{"compound": "fluorite-type CoSi2", "space_group": "Fm-3m", "system": "at 10 GPa", "method": "DFT-r2SCAN", "phonon-limited resistivity at 300 K [μΩ cm]": 7.7, "measured": "CoSi2 (Fm-3m) at ambient pressure: resistivity 15 μΩ cm (single crystal, 298 K, high residual resistivity from defects)"}
{"compound": "Li2N2Zr", "space_group": "P-3m1", "system": "uniaxial [11-20] strain of +1%", "method": "DFT-PBE", "calculated smallest direct gap [eV]": 2.421}
{"compound": "bcc Li", "system": "-1.5% biaxial strain parallel to (111)", "method": "DFT-PBEsol", "lattice constant a [Å]": 3.411, "density [g/cm³]": 0.581, "mean distance to the nearest neighbour [Å]": 2.938, "shortest distance from Li to its first shell of neighbours [Å]": 2.938, "longest distance from Li to its first shell of neighbours [Å]": 3.002, "strain normal to the (111) plane [%]": 0.931, "measured": "unstrained Li (bcc, Im-3m): a = 3.509 Å (293 K), density 0.53 g/cm³ (293 K)"}
{"compound": "HfNbC2", "space_group": "P4/mmm", "method": "DFT-r2SCAN", "elastic Debye temperature [K]": 651.6}
{"compound": "NiAs-type IrSn", "space_group": "P63/mmc", "system": "-0.8% biaxial strain parallel to (0001)", "method": "optB88-vdW", "calculated band gap [eV]": 0.00}
{"compound": "BaAuSF", "space_group": "P4/nmm", "method": "LAK", "mean electron mass [m_e]": 0.43}
{"compound": "rutile GeO2", "space_group": "P42/mnm", "system": "+1% biaxial strain in the (001) plane", "method": "GW (G0W0 from PBEsol)", "calculated band gap [eV]": 3.53, "measured": "unstrained GeO2 (rutile, P42/mnm): band gap 4.68 eV (10 K, optical absorption)"}
{"compound": "fluorite-type AuGa2", "system": "uniaxial [001] strain of +1.5%", "method": "CHGNet 0.3.0 (machine-learned potential)", "energy relative to the unstrained cell [meV/atom]": 0.193, "uniaxial stress, positive in tension [GPa]": 0.125}
{"compound": "cubic F2Sr", "space_group": "Fm-3m", "system": "-2.4% equibiaxial strain in (001), other strain components zero", "method": "DFT (LDA)", "remark": "without LO-TO splitting", "top optical phonon [cm-1]": 337, "measured": "unstrained F2Sr (fluorite, Fm-3m): highest zone-centre phonon 383 cm⁻¹ (300 K)"}
{"compound": "LiMgPtSn", "space_group": "F-43m", "method": "DFT-r2SCAN", "remark": "doubtful: it includes the strain energy of another functional's geometry", "energy of formation [eV/atom]": -0.72}
{"compound": "TaW2", "space_group": "P-3m1", "method": "DFT-r2SCAN", "remark": "doubtful", "mean Fermi velocity [10⁵ m/s]": 7.376}
{"compound": "AuGeLa", "space_group": "P63mc", "system": "-1.5% biaxial strain parallel to (0001)", "method": "DFT-PBEsol", "Drude plasma energy (mean over directions) [eV]": 1.774, "Drude plasma energy (in the basal plane) [eV]": 2.007, "Drude plasma energy (along c) [eV]": 1.178, "resistivity times mean free path, ρλ (mean over directions) [10⁻¹⁶ Ω m²]": 60.41, "resistivity times mean free path, ρλ (in the basal plane) [10⁻¹⁶ Ω m²]": 49.28, "resistivity times mean free path, ρλ (along c) [10⁻¹⁶ Ω m²]": 110.1}